{"formula": "calcium palladium oxide (CaPd3O6)", "sg": "#65", "case": "temperature: 300", "xc": "r²SCAN", "lattice thermal conductivity in its best direction at 300 K by the Boltzmann equation in r2SCAN [W/(m K)]": 47.03, "mean lattice thermal conductivity with one isotope of each element at 300 K by the Boltzmann equation in r2SCAN [W/(m K)]": 44.76, "share of the heat-carrying phonons' scattering that is by four-phonon collisions at 300 K by the Boltzmann equation in r2SCAN [%]": 4.7, "free path beyond which half of the heat is carried at 300 K by the Boltzmann equation in r2SCAN [nm]": 177.1, "lattice thermal conductivity along a at 300 K by the Boltzmann equation in r2SCAN [W/(m K)]": 43.96, "lattice thermal conductivity along b at 300 K by the Boltzmann equation in r2SCAN [W/(m K)]": 37.01}
{"formula": "Ca2Se7O16", "sg": "#1", "xc": "HSE06", "calculated band gap [eV]": 4.66}
{"formula": "silver copper oxide (AgCu5O3)", "sg": "#164", "case": "temperature: 600, bands: hse06, carriers: holes, doping: 19", "xc": "strained cells' levels (r²SCAN, without spin-orbit coupling)", "holes' deformation potential [eV]": 3.3}
{"formula": "Ag3Sn2Si3P6", "sg": "#217", "xc": "r²SCAN", "volume [Å³ per atom]": 20.1, "experiment": "volume 19.60 Å³/atom (diffraction)"}
{"formula": "FePdPtTiO6", "sg": "Cccm", "xc": "r²SCAN+U", "formation energy [eV per atom]": -1.60}
{"formula": "WMoSe4", "sg": "P-6m2", "case": "carriers: holes", "xc": "PBEsol, with HSE06's band energies", "acoustic phonons' share of the holes' resistance, to the nearest 5% [%]": 5, "holes' density-of-states mass on HSE06's bands [mₑ]": 0.73}
{"formula": "lanthanum magnesium tantalum oxide (LaMgTaO5)", "sg": "#129", "xc": "r²SCAN", "strongest infrared line [cm⁻¹]": 357, "strength of the strongest infrared line [km/mol per formula unit]": 2460, "strength per volume of all the infrared lines [km/mol per Å³]": 51.21, "share of the strongest infrared line in the strength of all [%]": 39, "highest vibration at Γ, without the longitudinal shift [cm⁻¹]": 960}
{"formula": "LiCuFeSnS4", "sg": "#6", "case": "(11-1) face", "xc": "r²SCAN", "surface energy [J/m²]": 0.38}
{"formula": "Mg-Bi compound MgBi2", "sg": "#166", "case": "spin-paired calculation", "xc": "r²SCAN+rVV10", "calculated band gap [eV]": 0.00}
{"formula": "La2BeGeO6", "sg": "#225", "xc": "HSE06", "formation energy [eV per atom]": -2.79}
{"formula": "lanthanum palladium telluride (La4PdTe4)", "sg": "#215", "case": "spin-paired calculation", "xc": "r²SCAN", "density [g/cm³]": 6.73, "cohesive energy [eV/atom]": 4.84, "states at Fermi level [per eV per atom]": 0.629}
{"formula": "alpha-Ga4GeO8", "xc": "r²SCAN", "shear modulus [GPa]": 82, "Young's modulus [GPa]": 214}